Crystal, Symmetry, Case, Theory, Remark, Result, expt.
Sn4Si3Ge5, Cm, -, LDA, -, density of states within about 0.4 eV of the Fermi level 0.082 states/eV per atom, -
HfTiO4, Pmc21, "(110) surface, 10.7 Å film", PBEsol, -, electron affinity 4.3 eV, -
Al2NP, R3m, "Ge at the P position (GeP), substituted fraction x = 1/7", PBEsol, -, calculated gap between filled and empty levels 0.000 eV, -
AuCuSn2, P-3m1, -, PBEsol, -, lattice constant a 4.229 Å; lattice constant c 5.232 Å; density 10.20 g/cm³; mean distance to the nearest neighbour 2.667 Å; shortest distance between two atoms 2.616 Å, "a = 4.26, c = 5.269 Å (single crystal, X-ray diffraction)"
GaAlB4As6, Cm, -, rev-vdW-DF2, doubtful: it includes the strain energy of another functional's geometry, energy of formation 0.0 eV per atom, -
ZnIn2 intermetallic, I4/mcm, "(101) surface, 10.9-Å-thick slab", PBE, -, work function 4.0 eV, -
WMoTe4 (tungsten molybdenum telluride), Pmn21, "nanosheet, layer count 2", rev-vdW-DF2, -, cleavage energy 0.4 J/m², -
LiCuZr4S8, I-4m2, "neutral S vacancy (next to 1 Cu and 3 Zr), 28-atom cell, from the pure elements", PBE, -, defect formation energy 3.9 eV, -
WP2, C2/m, "(100) surface, 11.2 Å film", r2SCAN, -, work function 4.8 eV, -
Zn2STe, P3m1, -, PBEsol, -, calculated band gap 0.3 eV, ZnS0.5Te0.5 (alloy): band gap = 2.36 eV
SiSn, P63mc, "(11-20) surface, 6.3 Å film, hydrogen-capped", r2SCAN, -, ionization potential 5.2 eV, -
Ti2TaNi6Pt3 intermetallic, Pmm2, "Cu at the Ni position (CuNi) (site 6 of 6), 16.7% Cu substitution", r2SCAN, -, density of states within about 0.4 eV of the Fermi level 0.775 states/eV per atom, -